Calculated properties

formula & symmetry & system & functional & remark & result & experimental value \\
\hline
CoPd & P3m1 & uniaxially strained by +0.75% along [1$\bar{1}$00] & GGA-PBEsol & - & cell volume per atom 12.8 Å³/atom & - \\
PbSnC2 & P-4m2 & - & GGA-PBEsol & without LO-TO splitting & top zone-centre optical mode 592 1/cm & - \\
niobium(IV) selenide (NbSe$_{2}$) & - & nanosheet & GGA-PBEsol & - & vacuum work function 5.59 eV & - \\
Ca2SnZrO6 & Fm-3m & - & GGA-PBEsol & - & ΔE$_{f}$ -2.72 eV per atom & - \\
K3SbS4 & I-43m & - & B3LYP & - & theoretical E$_{g}$ (direct) 3.715 eV & - \\
WC-type molybdenum monophosphide & - & +2.4% (0001) biaxial strain, out-of-plane dimension fixed & WC & - & theoretical band gap 0.00 eV & unstrained MoP (P-6m2): band gap = 0 eV (a metal, no gap) \\
GdCoAgB$_{2}$ & I$\bar{4}$m2 & - & PET-OMat-S (machine-learned potential) & - & compression modulus 145 GPa & - \\
GeSi$_{11}$ & Cm & -2.4% (001) biaxial strain, out-of-plane dimension fixed & r²SCAN & doubtful & energy difference ΔE with respect to the unstrained lattice 17.98 meV per atom & - \\